Calculated properties

With DFT-PBEsol, we obtain for B3 BeTe a B_0 of 61 GPa. Measurements on BeTe (F-43m) find a bulk modulus of 66.8 GPa (zinc blende (B3), powder, 300 K).
With PET-OMat-S (machine-learned potential), we obtain for HfNbCSi [P4/mmm] a B_0 of 159 GPa.